Relaxed structures from a DFT study of Ba on Y's site in Y3Al5O12 (Ia-3d)

They can include metastable forms and reference structures, such as a clean host or a free molecule. Learned potentials proposed many of the starting structures, and made any amorphous part.

A periodic cell (Al20BaO48Y11, charge -1), relaxed in r2SCAN with forces of up to 0.15 eV/Å left:
80
Lattice="6.0052 6.0052 -6.0052 6.0052 6.0052 6.0052 6.0052 -6.0052 -6.0052" pbc="T T T"
O 11.453 0.656 -10.309
Al 10.462 -0.001 -9.01
O 13.242 2.571 -8.65
O 9.343 1.226 -8.409
Al 12.007 3.041 -7.509
O 8.4 3.354 -7.236
O 7.808 -0.373 -6.615
O 6.599 -4.211 -6.382
O 11.407 1.802 -6.391
O 12.621 4.229 -6.362
Al 9.022 -1.503 -6.015
Al 6.02 -0.007 -6.004
Al 11.984 -0.01 -5.983
Y 9.005 1.498 -6.006
Al 9.014 4.5 -6.047
Y 15.012 4.507 -6.01
O 6.616 1.775 -5.655
O 7.779 5.64 -5.577
O 10.206 -0.363 -5.365
O 13.814 6.377 -5.401
O 8.42 -2.63 -4.801
O 14.405 2.649 -4.781
O 9.616 3.383 -4.808
Y 5.998 -3.009 -4.506
Al 6.003 2.963 -4.507
Y 12.015 3.001 -4.504
O 6.385 -0.595 -4.214
O 12.354 0.618 -4.202
O 11.678 5.403 -4.232
O 9.569 7.305 -3.662
O 8.668 1.196 -3.624
O 15.348 4.778 -3.607
O 4.769 2.39 -3.38
O 7.237 3.432 -3.366
O 13.211 8.4 -3.378
Y 4.502 0.002 -3.004
Al 7.525 0 -3.006
Y 10.511 -0.001 -3.005
Al 9.037 2.977 -2.994
Al 15 2.998 -2.998
Ba 7.511 6 -3.005
Al 10.559 6.005 -3.005
Y 13.513 6.004 -3.006
O 4.77 -2.391 -2.633
O 10.816 2.358 -2.642
O 13.212 3.609 -2.632
O 8.666 -1.197 -2.387
O 2.624 1.209 -2.411
O 9.569 4.705 -2.349
O 6.385 0.593 -1.797
O 11.679 6.606 -1.779
O 5.447 5.347 -1.706
Y 5.999 3.005 -1.511
Al 11.999 3.009 -1.501
Y 12.014 9.01 -1.505
O 8.42 2.629 -1.209
O 3.581 3.342 -1.216
O 9.614 8.624 -1.202
O 4.242 -0.378 -0.617
O 10.207 0.363 -0.645
O 7.779 6.367 -0.434
O 11.435 4.216 -0.343
Al 6.02 0.007 -0.007
Al 11.985 0.008 -0.028
Y 3.012 1.49 0
Al 9.022 1.502 0.005
Y 9.019 4.512 -0.009
Al 9.015 7.506 0.037
O 5.429 1.789 0.336
O 6.599 4.209 0.369
O 11.407 10.208 0.381
O 10.247 6.379 0.612
O 9.586 2.662 1.211
Al 5.994 2.995 1.495
O 8.63 4.795 2.405
O 4.81 3.645 2.635
Al 3.031 3.028 2.989
Al 8.995 3.006 2.992
Al 7.492 6.004 2.999
O 6.349 5.386 4.196

A periodic cell (Al20BaO48Y11, charge +1, atomic moments summing to 1.8 μB), relaxed in r2SCAN with forces of up to 0.22 eV/Å left:
80
Lattice="6.0052 6.0052 -6.0052 6.0052 6.0052 6.0052 6.0052 -6.0052 -6.0052" pbc="T T T"
O 11.505 0.652 -10.28
Al 10.439 -0.001 -9.01
Al 9.001 3.001 -9.001
O 13.239 2.544 -8.656
O 9.353 1.22 -8.395
Al 12 3.034 -7.507
O 8.406 3.357 -7.231
O 7.799 -0.375 -6.61
O 6.59 -4.204 -6.372
O 11.414 1.786 -6.395
O 12.618 4.224 -6.368
Al 9.015 -1.501 -6.013
Al 6.015 0.01 -6.008
Y 8.996 1.501 -6.009
Al 9.018 4.501 -6.041
Y 15.003 4.502 -6.009
Al 12.02 5.994 -6.009
Al 12.008 0.005 -5.949
O 6.612 1.78 -5.648
O 7.781 5.649 -5.559
O 10.227 -0.371 -5.396
O 13.805 6.378 -5.407
O 8.427 -2.645 -4.806
O 14.411 2.647 -4.785
O 9.606 3.387 -4.792
Y 6.022 -2.937 -4.517
Al 5.995 2.97 -4.509
Y 12.029 3.001 -4.51
O 6.38 -0.603 -4.218
O 12.357 0.623 -4.191
O 11.672 5.385 -4.229
O 9.522 7.272 -3.653
O 8.658 1.19 -3.625
O 15.358 4.784 -3.621
O 4.779 2.391 -3.37
O 7.235 3.459 -3.362
O 13.222 8.402 -3.38
Al 9.016 -2.947 -3.001
Y 4.499 -0.001 -3.006
Al 7.511 -0.001 -3.006
Y 10.508 -0.001 -3.006
Al 9.017 2.946 -3.01
Al 15.006 3.003 -3.014
Ba 7.506 6.004 -3.008
Al 10.594 6.004 -3.005
Y 13.511 6.005 -3.005
O 4.778 -2.393 -2.641
O 10.796 2.397 -2.637
O 13.222 3.607 -2.631
O 8.658 -1.191 -2.387
O 2.627 1.215 -2.403
O 9.522 4.736 -2.357
O 6.38 0.601 -1.793
O 11.671 6.624 -1.782
O 5.5 5.352 -1.735
Y 6.023 2.936 -1.495
Al 12.007 3.012 -1.504
Y 12.029 9.009 -1.499
O 8.427 2.644 -1.205
O 3.619 3.383 -1.235
O 9.605 8.622 -1.22
O 4.235 -0.371 -0.616
O 10.227 0.369 -0.615
O 7.782 6.36 -0.453
O 11.394 4.237 -0.384
Y 2.984 1.5 -0.071
Al 9.015 1.5 0.002
Al 9.018 7.509 0.029
Y 8.991 4.502 0.068
O 5.389 1.767 0.378
O 6.59 4.202 0.361
O 11.414 10.223 0.385
O 10.24 6.375 0.61
O 9.624 2.619 1.231
Al 6.002 2.991 1.498
O 8.633 4.789 2.397
O 4.79 3.606 2.631
Al 7.501 6.004 2.999
O 6.351 5.381 4.184
Al 6.002 5.999 5.942

A periodic cell (Al20BaO48Y11, charge +3, atomic moments summing to 1.8 μB), relaxed in r2SCAN with forces of up to 0.17 eV/Å left:
80
Lattice="6.0052 6.0052 -6.0052 6.0052 6.0052 6.0052 6.0052 -6.0052 -6.0052" pbc="T T T"
O 11.516 0.616 -10.28
Al 9.028 -2.975 -9.019
Al 10.44 -0.014 -9.022
O 13.234 2.652 -8.652
O 9.368 1.218 -8.406
Al 11.967 3.051 -7.493
O 8.43 3.326 -7.222
O 7.801 -0.374 -6.619
O 11.461 1.741 -6.427
O 6.666 -4.312 -6.305
O 12.564 4.233 -6.349
Y 14.927 4.516 -6.05
Al 9.01 -1.487 -6.002
Al 6.022 -0.002 -6.019
Y 8.997 1.462 -6.023
Al 9.135 4.345 -6
Al 11.99 5.997 -5.979
O 6.585 1.79 -5.682
O 10.221 -0.367 -5.373
O 13.759 6.41 -5.431
O 7.673 4.966 -5.083
O 8.425 -2.638 -4.811
O 14.46 2.661 -4.777
O 9.792 3.271 -4.789
Al 5.882 3.01 -4.661
Y 5.993 -2.935 -4.505
Y 12.1 2.956 -4.49
O 6.384 -0.592 -4.222
O 12.37 0.603 -4.154
O 11.676 5.386 -4.226
O 7.347 3.921 -4.032
O 9.508 7.273 -3.701
O 8.599 1.287 -3.589
O 15.35 4.784 -3.624
O 13.217 8.395 -3.38
O 4.893 2.471 -3.347
Al 9.027 -2.899 -3.019
Y 4.497 -0.02 -3.027
Al 7.484 0.042 -3.001
Y 10.511 0.013 -2.994
Al 9.208 2.967 -3.015
Al 10.583 5.994 -3.018
Y 13.513 6.004 -3.003
Al 14.996 8.998 -3.008
Ba 7.509 6.207 -2.81
O 4.758 -2.38 -2.639
O 10.872 2.344 -2.583
O 13.264 3.58 -2.599
O 8.645 -1.152 -2.402
O 2.681 1.237 -2.409
O 9.503 4.736 -2.396
O 6.324 0.594 -1.77
O 11.654 6.613 -1.787
O 5.514 5.31 -1.739
Al 12.084 2.956 -1.462
Y 12.024 8.995 -1.54
Y 6.004 2.923 -1.436
O 8.346 2.706 -1.314
O 9.56 8.591 -1.264
O 3.646 3.388 -1.212
O 10.143 0.42 -0.663
O 4.116 -0.345 -0.533
O 11.433 4.193 -0.374
O 7.786 6.363 -0.362
Al 8.933 1.543 -0.051
Y 3.005 1.565 -0.087
Al 11.805 -0.007 -0.038
Al 9.048 7.521 0.044
Y 9.015 4.517 0.063
Al 5.996 5.993 0.103
O 11.229 10.228 0.273
O 5.361 1.794 0.381
O 6.593 4.198 0.363
O 10.259 6.376 0.621
O 9.583 2.633 1.185
Al 6.005 3.008 1.511
O 8.626 4.786 2.407
O 4.796 3.639 2.634
Al 7.528 6.011 3.042
O 6.414 5.423 4.291

A periodic cell (Al20BaO48Y11, atomic moments summing to 0.9 μB), relaxed in r2SCAN:
80
Lattice="6.0052 6.0052 -6.0052 6.0052 6.0052 6.0052 6.0052 -6.0052 -6.0052" pbc="T T T"
O 11.493 0.645 -10.297
Al 10.456 -0.002 -9.011
O 13.237 2.568 -8.654
O 9.353 1.221 -8.404
Al 12 3.039 -7.507
O 8.399 3.353 -7.236
O 7.802 -0.377 -6.615
O 6.595 -4.204 -6.379
O 11.415 1.79 -6.395
O 12.62 4.225 -6.363
Al 9.021 -1.504 -6.021
Al 6.016 0.001 -6.009
Al 12.002 -0.004 -5.962
Y 9.005 1.499 -6.007
Al 9.02 4.495 -6.048
Y 15.008 4.499 -6.011
Al 12.023 5.998 -6.008
O 6.615 1.773 -5.655
O 7.784 5.642 -5.579
O 10.22 -0.371 -5.39
O 13.809 6.376 -5.402
O 8.422 -2.634 -4.808
O 14.405 2.645 -4.783
O 9.606 3.384 -4.798
Y 6.013 -2.971 -4.508
Al 5.995 2.961 -4.513
Y 12.014 2.998 -4.507
O 6.384 -0.604 -4.22
O 12.359 0.619 -4.197
O 11.665 5.393 -4.228
O 9.523 7.285 -3.657
O 8.661 1.188 -3.629
O 15.358 4.78 -3.614
O 4.769 2.387 -3.378
O 7.231 3.432 -3.365
O 13.216 8.399 -3.382
Al 9.02 -2.961 -3.01
Y 4.505 -0.001 -3.005
Al 7.516 -0.003 -3.006
Y 10.506 -0.003 -3.008
Al 9.019 2.954 -3.002
Al 15.001 3 -3.009
Ba 7.504 5.999 -3.003
Al 10.56 6.002 -3.006
Y 13.51 6.003 -3.005
O 4.769 -2.39 -2.636
O 10.8 2.378 -2.639
O 13.215 3.607 -2.632
O 8.661 -1.195 -2.385
O 2.624 1.211 -2.406
O 9.522 4.718 -2.356
O 6.384 0.598 -1.793
O 11.664 6.611 -1.784
O 5.487 5.352 -1.719
Y 6.013 2.964 -1.505
Al 11.997 3.01 -1.505
Y 12.014 9.005 -1.504
O 8.422 2.628 -1.203
O 3.605 3.364 -1.233
O 9.605 8.62 -1.214
O 4.24 -0.375 -0.617
O 10.221 0.364 -0.624
O 11.41 4.229 -0.368
O 7.784 6.361 -0.435
Al 12.002 0 -0.049
Y 2.996 1.499 -0.04
Al 9.022 1.498 0.007
Y 9.001 4.501 0.03
Al 9.019 7.508 0.035
O 5.404 1.77 0.36
O 6.595 4.199 0.366
O 11.414 10.216 0.381
O 10.244 6.373 0.611
O 9.61 2.637 1.224
Al 5.992 2.989 1.496
O 8.63 4.79 2.397
O 4.796 3.621 2.632
Al 8.997 3 3
Al 7.497 6.003 2.999
O 6.353 5.381 4.19

A periodic cell (Al20BaO48Y11, charge +2, atomic moments summing to 0.9 μB), relaxed in r2SCAN with forces of up to 0.24 eV/Å left:
80
Lattice="6.0052 6.0052 -6.0052 6.0052 6.0052 6.0052 6.0052 -6.0052 -6.0052" pbc="T T T"
O 11.499 0.616 -10.305
Al 10.447 0.001 -9.051
Al 9.028 -2.972 -9.017
O 13.226 2.656 -8.661
O 9.363 1.22 -8.413
Al 11.98 3.051 -7.503
O 8.429 3.324 -7.225
O 7.809 -0.37 -6.616
O 11.465 1.749 -6.423
O 6.678 -4.315 -6.318
O 12.566 4.235 -6.349
Y 14.93 4.522 -6.054
Al 9.015 -1.487 -6.001
Al 6.027 -0.012 -6.012
Y 9.009 1.464 -6.028
Al 9.135 4.343 -6.003
Al 11.99 5.999 -5.977
O 6.586 1.786 -5.686
O 10.225 -0.364 -5.376
O 13.759 6.413 -5.427
O 7.667 4.959 -5.098
O 8.43 -2.637 -4.814
O 14.459 2.662 -4.775
O 9.799 3.271 -4.795
Al 5.88 3.006 -4.666
Y 5.978 -2.986 -4.494
Y 12.096 2.956 -4.485
O 6.392 -0.587 -4.214
O 11.676 5.393 -4.226
O 12.363 0.604 -4.145
O 7.349 3.908 -4.048
O 9.512 7.268 -3.688
O 8.603 1.301 -3.589
O 15.347 4.784 -3.618
O 13.209 8.399 -3.377
O 4.896 2.473 -3.346
Al 9.004 -2.894 -3.011
Y 4.501 -0.029 -3.035
Al 7.493 0.047 -2.994
Y 10.509 0.025 -2.979
Al 9.23 2.984 -3.003
Al 10.572 5.964 -3.002
Y 13.511 6.004 -3.005
Ba 7.508 6.197 -2.817
O 4.749 -2.377 -2.632
O 10.885 2.327 -2.582
O 13.265 3.584 -2.596
O 8.656 -1.14 -2.4
O 2.684 1.239 -2.409
O 9.519 4.712 -2.388
O 6.322 0.595 -1.767
O 11.657 6.604 -1.786
O 5.503 5.322 -1.742
Al 12.082 2.96 -1.458
Y 12.01 8.989 -1.541
Y 6.011 2.932 -1.439
O 8.336 2.692 -1.315
O 9.555 8.592 -1.257
O 3.647 3.382 -1.208
O 10.134 0.422 -0.676
O 4.112 -0.342 -0.532
O 7.792 6.357 -0.351
O 11.46 4.183 -0.346
Y 2.997 1.564 -0.074
Al 11.789 0.001 -0.022
Al 8.936 1.547 -0.045
Y 9.036 4.521 0.011
Al 9.04 7.514 0.045
Al 6.012 6 0.107
O 11.222 10.22 0.268
O 5.361 1.797 0.376
O 6.587 4.197 0.362
O 10.267 6.381 0.624
O 9.558 2.659 1.178
Al 5.999 3.01 1.512
O 8.621 4.795 2.41
O 4.79 3.635 2.635
Al 8.987 3 2.987
Al 7.522 6.016 3.046
O 6.412 5.422 4.301

A periodic cell (Al40BaO96Y23, charge -1), relaxed in r2SCAN with forces of up to 0.10 eV/Å left:
160
Lattice="0 0 -12.0104 0 12.0104 0 12.0104 0 0" pbc="T T T"
Y 3.001 7.506 -12.001
Al 9 7.509 -12.008
Y 9.012 10.511 -12.002
O 5.434 1.8 -11.674
O 0.596 7.781 -11.662
O 6.611 4.223 -11.648
O 11.406 10.216 -11.626
O 1.779 11.655 -11.59
O 7.809 0.374 -11.413
O 4.223 5.638 -11.428
O 10.216 6.379 -11.406
O 9.579 2.666 -10.808
O 2.41 3.384 -10.813
O 8.387 8.633 -10.795
O 3.607 9.392 -10.803
Al 5.994 3.01 -10.515
Y 11.992 3.003 -10.513
Y 6.001 9.017 -10.507
Al 11.998 8.97 -10.509
O 11.449 0.661 -10.313
O 0.368 5.413 -10.224
O 6.38 6.606 -10.233
O 5.671 11.407 -10.238
O 3.565 1.304 -9.669
O 8.627 4.796 -9.615
O 2.664 7.194 -9.632
O 9.341 10.781 -9.611
O 7.204 2.403 -9.383
O 4.81 3.664 -9.374
O 10.765 8.394 -9.378
O 1.224 9.428 -9.364
Ba 1.506 -0.001 -9.008
Al 4.548 0 -9.008
Y 7.506 -0.001 -9.009
Al 10.464 0 -9.008
Al 3.027 3.029 -9.024
Al 8.988 3.009 -9.015
Al 1.511 6.005 -9.008
Y 4.515 6.005 -9.008
Al 7.499 6.005 -9.008
Y 10.503 6.005 -9.008
Al 3.027 8.981 -8.992
Al 8.989 9.001 -9.001
O 1.224 2.582 -8.653
O 10.765 3.616 -8.638
O 4.81 8.345 -8.642
O 7.204 9.606 -8.634
O 9.341 1.229 -8.406
O 2.664 4.816 -8.385
O 8.627 7.214 -8.401
O 3.565 10.705 -8.347
O 5.671 0.602 -7.779
O 6.38 5.404 -7.783
O 0.368 6.598 -7.793
O 11.448 11.35 -7.704
Y 6.002 2.992 -7.51
Al 11.998 3.04 -7.507
Al 5.994 9 -7.502
Y 11.993 9.008 -7.504
O 3.607 2.618 -7.214
O 8.387 3.376 -7.221
O 2.411 8.626 -7.203
O 9.579 9.344 -7.208
O 10.217 5.631 -6.61
O 4.223 6.372 -6.588
O 7.809 11.636 -6.604
O 1.779 0.355 -6.426
O 11.406 1.794 -6.39
O 0.596 4.229 -6.354
O 6.611 7.787 -6.368
O 5.434 10.21 -6.342
Al 3.015 1.501 -5.968
Y 9.011 1.498 -6.015
Y 3.001 4.504 -6.015
Al 9.001 4.5 -6.008
Al 6.006 6.002 -6.003
Al 12.008 6.004 -6.002
Al 3.007 7.503 -5.988
Y 8.999 7.498 -6.003
Y 3.02 10.506 -6.007
Al 9.02 10.504 -5.998
Al 6.025 12.003 -5.999
Al 11.986 11.994 -5.979
O 6.626 1.786 -5.631
O 5.402 4.212 -5.638
O 11.398 7.779 -5.633
O 0.592 10.206 -5.625
O 4.248 0.37 -5.391
O 7.79 5.629 -5.394
O 1.787 6.374 -5.392
O 10.204 11.644 -5.344
O 2.407 2.654 -4.779
O 9.611 3.37 -4.796
O 3.615 8.636 -4.777
O 8.403 9.37 -4.785
Y 0.002 2.993 -4.504
Al 6.013 3 -4.507
Y 6.014 9.005 -4.496
Al 12.006 8.991 -4.501
O 0.339 0.623 -4.192
O 11.637 5.4 -4.214
O 5.641 6.608 -4.214
O 6.386 11.403 -4.212
O 8.634 1.224 -3.603
O 3.376 4.794 -3.608
O 9.373 7.216 -3.606
O 2.635 10.795 -3.595
O 4.797 2.398 -3.377
O 7.224 3.614 -3.379
O 1.216 8.394 -3.372
O 10.79 9.59 -3.37
Al 1.492 0 -3.003
Y 4.511 0 -3.002
Al 7.514 0 -3.003
Y 10.498 0 -3.003
Al 3.006 3.006 -3.004
Al 9.008 3.005 -3.006
Y 1.502 6.005 -3.003
Al 4.507 6.005 -3.003
Y 7.506 6.005 -3.003
Al 10.507 6.005 -3.003
Al 3.006 9.004 -3.002
Al 9.007 9.004 -3
O 10.791 2.42 -2.636
O 1.216 3.616 -2.634
O 7.224 8.395 -2.627
O 4.797 9.613 -2.629
O 2.635 1.215 -2.41
O 9.373 4.794 -2.401
O 3.376 7.216 -2.399
O 8.633 10.785 -2.402
O 6.386 0.607 -1.794
O 5.641 5.402 -1.792
O 11.637 6.609 -1.792
O 0.339 11.387 -1.814
Y 6.013 3.005 -1.51
Al 12.006 3.019 -1.505
Y 0.002 9.017 -1.502
Al 6.013 9.01 -1.499
O 8.403 2.64 -1.221
O 3.615 3.374 -1.229
O 9.612 8.64 -1.21
O 2.407 9.356 -1.227
O 10.203 0.366 -0.662
O 1.787 5.636 -0.614
O 7.79 6.38 -0.613
O 4.248 11.64 -0.614
O 0.592 1.804 -0.382
O 11.398 4.231 -0.373
O 5.402 7.798 -0.368
O 6.626 10.223 -0.375
Al 6.025 0.006 -0.007
Al 11.986 0.016 -0.027
Y 3.021 1.504 0
Al 9.019 1.507 -0.008
Al 3.007 4.507 -0.017
Y 9 4.511 -0.003
Al 6.006 6.008 -0.004
Al 12.007 6.006 -0.004
Al 3.015 10.509 -0.038

A periodic cell (Al40BaO96Y23, atomic moments summing to 0.9 μB), relaxed in r2SCAN:
160
Lattice="0 0 -12.0104 0 12.0104 0 12.0104 0 0" pbc="T T T"
Al 9.007 7.506 -12.008
Y 9.004 10.506 -12.009
O 5.41 1.793 -11.652
O 0.602 7.777 -11.66
O 6.615 4.221 -11.648
O 11.412 10.218 -11.628
O 1.778 11.65 -11.585
O 7.801 0.374 -11.412
O 4.229 5.637 -11.419
O 10.223 6.376 -11.404
O 9.606 2.644 -10.801
O 2.419 3.377 -10.81
O 8.397 8.634 -10.794
O 3.604 9.389 -10.801
Y 0.005 3.039 -10.514
Al 6.007 3.009 -10.515
Y 6.013 9.009 -10.512
Al 12.001 8.969 -10.515
O 11.493 0.647 -10.295
O 0.372 5.408 -10.224
O 6.383 6.609 -10.228
O 5.665 11.403 -10.235
O 3.524 1.284 -9.655
O 8.636 4.795 -9.619
O 2.662 7.191 -9.633
O 9.353 10.784 -9.615
O 7.216 2.404 -9.382
O 4.807 3.635 -9.376
O 10.778 8.393 -9.376
O 1.229 9.433 -9.367
Ba 1.506 0 -9.009
Y 7.509 -0.001 -9.008
Al 10.457 0.001 -9.01
Al 8.999 3.012 -9.012
Al 3.018 3.054 -9.009
Al 1.51 6.005 -9.008
Y 4.518 6.005 -9.008
Al 7.509 6.006 -9.008
Y 10.506 6.005 -9.008
Al 3.018 8.957 -9.006
Al 9 8.998 -9.005
Al 4.56 12.008 -9.007
O 1.229 2.577 -8.649
O 10.778 3.618 -8.641
O 4.807 8.374 -8.64
O 7.217 9.606 -8.634
O 9.352 1.227 -8.403
O 2.662 4.819 -8.383
O 8.637 7.216 -8.397
O 3.524 10.723 -8.36
O 5.665 0.605 -7.781
O 6.383 5.401 -7.789
O 0.372 6.602 -7.793
O 11.494 11.365 -7.723
Y 6.012 3 -7.504
Al 12.001 3.042 -7.502
Y 0.004 8.969 -7.502
Al 6.007 9.001 -7.501
O 3.604 2.62 -7.215
O 8.396 3.376 -7.222
O 2.418 8.633 -7.205
O 9.607 9.367 -7.215
O 10.223 5.634 -6.612
O 4.229 6.373 -6.597
O 7.801 11.636 -6.605
O 1.779 0.359 -6.43
O 11.414 1.793 -6.388
O 0.602 4.234 -6.357
O 6.615 7.789 -6.368
O 5.412 10.216 -6.364
Al 12.001 -0.001 -5.954
Al 3.017 1.507 -5.966
Y 9.005 1.504 -6.008
Y 3.007 4.506 -6.002
Al 9.007 4.504 -6.008
Al 0 6.005 -5.997
Al 6.01 6.002 -6.002
Al 3.013 7.5 -5.992
Y 9.006 7.501 -6.003
Y 3.003 10.503 -5.967
Al 9.011 10.504 -5.999
Al 6.018 12.006 -5.996
O 6.621 1.786 -5.632
O 5.405 4.213 -5.636
O 11.4 7.78 -5.631
O 0.589 10.208 -5.633
O 4.24 0.367 -5.391
O 7.795 5.634 -5.396
O 1.791 6.374 -5.395
O 10.212 11.643 -5.373
O 2.406 2.651 -4.774
O 9.613 3.372 -4.795
O 3.618 8.633 -4.779
O 8.403 9.37 -4.787
Y 0 3.007 -4.501
Al 6.011 3 -4.503
Y 6.013 9.005 -4.499
Al 12.005 8.995 -4.499
O 0.345 0.625 -4.188
O 11.639 5.4 -4.213
O 5.644 6.61 -4.216
O 6.382 11.4 -4.214
O 8.635 1.219 -3.607
O 3.379 4.794 -3.607
O 9.375 7.218 -3.608
O 2.634 10.795 -3.599
O 4.795 2.396 -3.373
O 7.223 3.612 -3.374
O 1.216 8.397 -3.373
O 10.789 9.6 -3.372
Al 1.496 0 -3.002
Y 4.512 -0.001 -3.003
Al 7.51 0 -3.003
Y 10.499 0 -3.002
Al 3.008 3.011 -3.003
Al 9.008 3.006 -3.006
Y 1.504 6.005 -3.003
Al 4.511 6.005 -3.003
Y 7.509 6.004 -3.003
Al 10.508 6.005 -3.003
Al 3.008 8.999 -3.003
Al 9.008 9.004 -3.001
O 10.789 2.411 -2.634
O 1.217 3.614 -2.633
O 7.223 8.398 -2.632
O 4.795 9.614 -2.632
O 2.635 1.215 -2.406
O 9.375 4.792 -2.398
O 3.379 7.216 -2.399
O 8.635 10.79 -2.399
O 6.381 0.611 -1.792
O 5.644 5.4 -1.79
O 11.64 6.609 -1.792
O 0.345 11.386 -1.816
Y 6.013 3.006 -1.508
Al 12.005 3.016 -1.507
Y 0 9.004 -1.505
Al 6.012 9.01 -1.502
O 8.403 2.64 -1.219
O 3.617 3.377 -1.227
O 9.613 8.638 -1.211
O 2.405 9.358 -1.232
O 10.211 0.367 -0.634
O 1.791 5.635 -0.612
O 7.795 6.376 -0.61
O 4.239 11.643 -0.615
O 0.589 1.803 -0.375
O 11.4 4.229 -0.375
O 5.405 7.797 -0.37
O 6.621 10.224 -0.374
Al 12 0.002 -0.051
Al 6.017 0.003 -0.009
Y 3.001 1.505 -0.037
Al 9.011 1.507 -0.007
Al 3.013 4.51 -0.013
Y 9.005 4.51 -0.003
Al 0 6.005 -0.009
Al 6.01 6.008 -0.004
Y 3.007 7.503 -0.004
Al 3.017 10.503 -0.039

A periodic cell (Al20BaO48Y11, net moment 1 μB), relaxed in HSE06 with forces of up to 0.11 eV/Å left:
80
Lattice="6.0052 6.0052 -6.0052 6.0052 6.0052 6.0052 6.0052 -6.0052 -6.0052" pbc="T T T"
O 11.517 0.633 -10.283
Al 10.457 -0.003 -9.012
O 13.231 2.566 -8.656
O 9.35 1.214 -8.407
Al 12.002 3.04 -7.507
O 8.402 3.349 -7.236
O 7.807 -0.374 -6.613
O 6.592 -4.205 -6.374
O 11.414 1.798 -6.387
O 12.618 4.226 -6.358
Al 9.022 -1.505 -6.017
Al 6.014 -0.003 -6.01
Al 12.006 0.001 -5.96
Y 9.005 1.499 -6.008
Al 9.017 4.497 -6.05
Y 15.01 4.499 -6.009
O 6.613 1.773 -5.66
O 7.787 5.646 -5.576
O 10.22 -0.364 -5.394
O 13.812 6.373 -5.404
O 8.423 -2.639 -4.809
O 14.407 2.65 -4.783
O 9.605 3.378 -4.807
Y 6.017 -2.969 -4.507
Al 5.997 2.959 -4.512
Y 12.013 2.999 -4.508
O 6.378 -0.605 -4.215
O 12.353 0.619 -4.192
O 11.668 5.397 -4.223
O 8.665 1.183 -3.629
O 15.355 4.786 -3.612
O 9.499 7.271 -3.645
O 4.775 2.384 -3.372
O 7.226 3.433 -3.363
O 13.212 8.4 -3.377
Al 9.015 -2.958 -3.004
Y 4.504 -0.001 -3.005
Al 7.516 -0.003 -3.006
Y 10.506 -0.002 -3.007
Al 9.015 2.952 -3.009
Al 15.005 3 -3.006
Ba 7.503 6.001 -3.004
Al 10.56 6.002 -3.006
Y 13.511 6.002 -3.006
O 4.775 -2.389 -2.641
O 10.801 2.383 -2.645
O 13.212 3.604 -2.636
O 8.665 -1.189 -2.384
O 2.629 1.206 -2.404
O 9.5 4.733 -2.368
O 6.379 0.599 -1.797
O 11.668 6.607 -1.79
O 5.512 5.366 -1.736
Y 6.017 2.963 -1.506
Al 11.998 3.007 -1.505
Y 12.014 9.003 -1.504
O 8.423 2.632 -1.204
O 3.606 3.36 -1.226
O 9.604 8.626 -1.206
O 4.234 -0.369 -0.619
O 10.221 0.358 -0.619
O 11.409 4.221 -0.363
O 7.786 6.359 -0.437
Al 6.014 -0.003 -0.003
Y 2.994 1.499 -0.039
Al 9.022 1.498 0.004
Y 8.997 4.503 0.027
Al 9.017 7.507 0.037
O 5.404 1.778 0.356
O 6.592 4.199 0.362
O 11.415 10.207 0.374
O 10.239 6.368 0.613
O 9.611 2.64 1.217
Al 5.992 2.992 1.498
O 8.635 4.793 2.396
O 4.796 3.617 2.639
Al 9 2.999 2.998
Al 7.498 6.002 2.998
O 6.348 5.38 4.184
Al 6.001 5.998 5.952

A periodic cell (Al20BaO48Y11, charge -1), relaxed in HSE06:
80
Lattice="6.0052 6.0052 -6.0052 6.0052 6.0052 6.0052 6.0052 -6.0052 -6.0052" pbc="T T T"
O 11.458 0.661 -10.308
Al 10.469 -0.001 -9.011
O 13.234 2.573 -8.653
O 9.344 1.222 -8.411
Al 12.006 3.042 -7.507
O 8.4 3.351 -7.232
O 7.815 -0.371 -6.614
O 6.599 -4.203 -6.378
O 11.41 1.802 -6.388
O 12.622 4.225 -6.357
Al 9.025 -1.505 -6.017
Al 6.023 -0.007 -6.006
Al 11.988 -0.015 -5.984
Y 9.009 1.498 -6.005
Al 9.016 4.5 -6.048
Y 15.015 4.507 -6.011
O 6.617 1.778 -5.659
O 7.786 5.646 -5.579
O 10.207 -0.362 -5.366
O 13.82 6.375 -5.402
O 8.418 -2.634 -4.809
O 14.405 2.653 -4.785
O 9.612 3.382 -4.808
Y 5.996 -3.006 -4.503
Al 6.001 2.962 -4.51
Y 12.011 2.999 -4.503
O 6.381 -0.593 -4.212
O 12.354 0.616 -4.201
O 11.677 5.404 -4.228
O 9.564 7.303 -3.667
O 8.667 1.195 -3.623
O 15.349 4.782 -3.606
O 4.771 2.39 -3.376
O 7.23 3.431 -3.364
O 13.206 8.401 -3.375
Y 4.504 0 -3.005
Al 7.523 -0.001 -3.006
Y 10.51 -0.001 -3.005
Al 9.033 2.978 -2.991
Al 14.998 3 -3
Ba 7.512 6.002 -3.005
Al 10.552 6.004 -3.006
Y 13.513 6.004 -3.006
O 4.771 -2.391 -2.635
O 10.815 2.36 -2.644
O 13.206 3.608 -2.635
O 8.666 -1.196 -2.389
O 2.629 1.206 -2.413
O 9.565 4.706 -2.344
O 6.381 0.592 -1.799
O 11.677 6.604 -1.783
O 5.452 5.344 -1.707
Y 5.997 3.005 -1.51
Al 11.996 3.011 -1.501
Y 12.011 9.01 -1.506
O 8.418 2.632 -1.202
O 3.582 3.336 -1.215
O 9.612 8.627 -1.203
O 4.24 -0.372 -0.615
O 10.207 0.361 -0.644
O 7.786 6.363 -0.432
O 11.433 4.214 -0.337
Al 6.023 0.005 -0.005
Al 11.988 0.013 -0.027
Y 3.014 1.494 0
Al 9.026 1.503 0.006
Y 9.019 4.509 -0.007
Al 9.016 7.509 0.037
O 5.429 1.79 0.331
O 6.598 4.2 0.366
O 11.41 10.207 0.377
O 10.245 6.375 0.61
O 9.587 2.667 1.209
Al 5.991 2.992 1.496
O 8.635 4.798 2.407
O 4.81 3.644 2.638
Al 3.028 3.025 2.985
Al 8.993 3.004 2.994
Al 7.493 6.004 3
O 6.349 5.387 4.195
